DFT results

ZnHg2Te3 (#9), (010) slab, 13.5 Å thick film by HSE06 → EA 4.10 eV
Mg2Ca6N (#225), neutral native calcium interstitial (Ca(i)), 36-atom supercell, elemental reference states by PET-OMat-S (machine-learned potential) → ΔE_f 2.43 eV
SnPS3 (#14), arsenic substituting for phosphorus (AsP), 1/8 substitution by r2SCAN (remark: doubtful: the cells may differ in a second way, such as a distortion that only some of them made, so their differences needn't come from the stated change) → cell length a 6.629 Å, b 7.614 Å, lattice parameter c 11.87 Å, relative change in volume per atom 3.428 %
WSi (P4/nmm) by r2SCAN → atomic volume 14.0 Å^3/atom
GaMnGe (#139) by HSE12s → net magnetic moment μ 1.24 μ_B/atom; vs observed: GaMnGe (P4/nmm): net moment = 0.553 μB/atom (at 4.2 K, from the saturation magnetisation)
Co5Sb4 (I4/m) by SOGGA → mean density of states in a window of roughly ±0.4 eV centred on E_F 1.024 states/eV per atom, DOS spin polarization near E_F -27.11 %, maximum site-projected spin moment 1.018 μB
Mn6Fe3CoGe6 (P312) by MACE-MPA-0 (machine-learned potential) → heat of formation -0.12 eV/atom
Cd7NaO8 (#123), dopants on mutually distant sites by LDA → mean density of states in a window of roughly ±0.4 eV centred on E_F 0.514 states/eV per atom
orthorhombic bismuth metasilicate (#36) by optB88-vdW → calculated E_gap 2.78 eV
Zr3Ba2O8 (#12) by HSE06 → calculated E_gap 5.49 eV
Ru2SrGeP (#107), neutral oxygen interstitial defect (O(i)), 25-atom supercell, elemental reference states by HSE06 (remark: doubtful: it includes the strain energy of another functional's geometry) → ΔE_f -2.92 eV
Bi3Ca2 (#12), (010) slab, 9.0 Å thick film by HSE06 (remark: doubtful: it includes the strain energy of another functional's geometry) → E_surf 0.72 J/m2
Rh3Y2Mg (#164) by PET-OMat-S (machine-learned potential) → atomic volume 18.6 Å^3/atom
Sr2RaF6 (#139), (100) slab, 6.3 Å thick film by PBEsol → ionisation energy 6.16 eV
Tl3NaBr4 (#65), neutral thallium vacancy (VTl) (site 2 of 2), 32-atom supercell, elemental reference states by PET-MAD-S 1.6 (machine-learned potential) → ΔE_f 1.61 eV
Ni9HfSi2 (#123), neutral hafnium vacancy (VHf), 48-atom supercell, elemental reference states by PBEsol → ΔE_f 4.17 eV
Al2GaIn7P8Sb2 (#6) by PBEsol → In4AlP4Sb–Ga4AlP4Sb mixing energy (R3m endmembers as reference) 8.140 meV/atom
CuRuMo2 (#99), (110) slab, 6.7 Å thick film by r2SCAN → calculated E_gap 0.00 eV
Ta5Ni4P4 (P-1), Co substituting for Ni, 1 in 8 by HSE06 → substitution energy E_sub 0.84 eV
Ti3SiGe5 (#5) by PBEsol → mean density of states in a window of roughly ±0.4 eV centred on E_F 0.443 states/eV per atom, TiSi2–TiGe2 mixing energy (P6222 endmembers as reference) 10.27 meV/atom
Mn2TiS6 (#12) by rVV10 → B_0 37 GPa
In3AlN3P (Cm), (010) surface, 7.1 Å film by r2SCAN → E_surf 1.20 J/m2
HgCd4S3Se2 (#44) by TM (remark: doubtful: it includes the strain energy of another functional's geometry) → heat of formation -0.47 eV/atom
PtAl3 (Cmcm), neutral Al vacancy (12-fold site), 32-atom cell, Al-rich by LAK (remark: doubtful: it includes the strain energy of another functional's geometry) → ΔE_f 1.41 eV
MgCdSTe (Pmc21) by LDA (remark: doubtful: it includes the strain energy of another functional's geometry) → heat of formation -0.81 eV/atom
Ga2Ir (#189), indium substituting for gallium (InGa) (12-fold site), 1/18 substitution by PBEsol → substitution energy E_sub 0.97 eV
ZnTi3C (#166) by r2SCAN → cell length a 5.865 Å, lattice parameter c 7.190 Å, ρ_calc 5.140 g/cm3, average nearest-neighbor distance ⟨d_NN⟩ 2.246 Å, average nearest-neighbor distance around C (CN = 6) 2.074 Å
TaYGe (#129), indium substituting for germanium (InGe), 1/8 substitution by HSE06 → substitution energy E_sub 1.63 eV
Mg4LaIr2 (P42/mnm) by PBEsol → atomic volume 20.1 Å^3/atom
Al4CoRhRu2 (#160), nickel substituting for ruthenium (NiRu) (8-fold site), 1/8 substitution by HSE06 → substitution energy E_sub -0.02 eV
AlCu2Ti (#225), (110) slab, 8.4 Å thick film by r2SCAN → E_surf 1.95 J/m2
Rh2AsBi (#14) by r2SCAN+SOC → heat of formation -0.34 eV/atom